In2GaN3 (P-3m1) (+3% biaxial strain in the (0001) plane) was studied in MACE-MPA-0 (machine-learned potential) (remark: without LO-TO splitting), where its highest zone-center phonon frequency equals 485 cm⁻¹.
tetragonal WHfSi (I4mm) was studied in MACE-MPA-0 (machine-learned potential) (remark: without LO-TO splitting), where its highest zone-center phonon frequency equals 247 cm⁻¹.
Within Vashishta (force field), 2H-SiC (P6<sub>3</sub>mc) (at 6 GPa) (remark: without LO-TO splitting) is found to have a highest zone-center phonon frequency of 1048 cm⁻¹. Experiment gives SiC (3C (zinc blende), F-43m) at ambient pressure a highest zone-centre phonon of 797.5 cm⁻¹ (292 K, FTIR reflectance).
Within DFT (PBE), rock-salt PbSe (Fm-3m) (at 6 GPa) (remark: without LO-TO splitting) is found to have a highest zone-center phonon frequency of 79 cm⁻¹. In the lab, PbSe (NaCl type, Fm-3m) at ambient pressure shows a zone-centre TO phonon of 44 cm⁻¹ (77 K).
rhombohedral ZnSiN<sub>2</sub> (R-3m) was studied in DFT (PBEsol) (remark: without LO-TO splitting), where its highest zone-center phonon frequency equals 725 cm⁻¹.
tetragonal CoTi<sub>3</sub> (P4/mmm) was studied in PET-OMat-S (machine-learned potential) (remark: without LO-TO splitting), where its highest zone-center phonon frequency equals 272 cm⁻¹.
Within DFT (PBEsol), zinc-blende GaAs (at 8 GPa) (remark: without LO-TO splitting) is found to have a highest zone-center phonon frequency of 294 cm⁻¹. In the lab, GaAs (F-43m) at ambient pressure shows a highest zone-centre phonon of 269.1 cm⁻¹ (polycrystal, 295 K, micro-Raman).
Al3P2Sb (P3m1) was studied in PET-OMAD-S (machine-learned potential) (remark: without LO-TO splitting), where its highest zone-center phonon frequency equals 424 cm⁻¹.